{"compound": "Y4BBr5", "space_group": "C2/m", "method": "r2SCAN", "atomic volume [A^3/atom]": 28}
{"compound": "tetragonal zirconium oxysulfide", "method": "r2SCAN+rVV10", "magnetic moment per atom [μB/atom]": 0.0}
{"compound": "Ti5GeSi2", "space_group": "I4/mcm", "method": "r2SCAN", "shear modulus [GPa]": 90, "elastic modulus (E) [GPa]": 222}
{"compound": "Ca2Li3SbO6", "space_group": "Fddd", "method": "a hybrid's calculation of manganese's light (HSE06 ΔSCF on r2SCAN+U's structure, scaled to measurement)", "emission energy Eem of Mn²⁺ [eV]": 1.663}
{"compound": "(021) Nb3C surface", "space_group": "Pmmn", "method": "r2SCAN", "γ_surf [J m⁻²]": 2.5}
{"compound": "InNb4C2As", "space_group": "P-6m2", "method": "r2SCAN", "atomic volume [A^3/atom]": 15}
{"compound": "Ga2Ag2Se3S", "space_group": "C2", "method": "G₀W₀@r2SCAN (with r2SCAN's spin-orbit coupling added)", "smallest direct bandgap in single-shot GW (G₀W₀) with spin–orbit effects [eV]": 1.83, "calculated difference between the direct and fundamental band gaps (G0W0+SOC) [eV]": 0.00}
{"compound": "(001) Al3Th2Si4 surface", "space_group": "Cmce", "method": "r2SCAN", "γ_surf [J m⁻²]": 1.0}
{"compound": "MgTa2N3", "space_group": "Immm", "method": "r2SCAN", "atomic volume [A^3/atom]": 10}
{"compound": "tungsten digermanide", "space_group": "I4/mmm", "method": "r2SCAN", "magnetic moment per atom [μB/atom]": 0.0}
{"compound": "(331) PtFe5 surface", "space_group": "Cmmm", "method": "r2SCAN", "γ_surf [J m⁻²]": 2.5}
{"compound": "NbSc7B24O48", "space_group": "P1", "method": "r2SCAN", "remark": "the magnetic order is undecided", "magnetic moment per atom [μB/atom]": 0.0}
{"compound": "layered perovskite Ti3La2K2O10", "method": "r2SCAN", "magnetic moment per atom [μB/atom]": 0.0}
{"compound": "HfCdRbF7", "space_group": "Cmcm", "method": "HSE06", "calculated energy band gap [eV]": 7.4}
{"compound": "CdCu2GeTe2S2", "space_group": "C2", "method": "HSE06 with spin-orbit coupling where it matters, at 300 K", "valence-band DOS effective mass md* from HSE06 [mₑ]": 0.45}
{"compound": "CoMo3Zr2", "space_group": "P63/mmc", "method": "r2SCAN", "calculated density [g/cm^3]": 8.52, "energy above the lowest-energy combination of other phases [meV atom⁻¹]": 76, "cohesive energy per atom [eV per atom]": 5.59, "DOS(EF) [per eV per atom]": 0.81}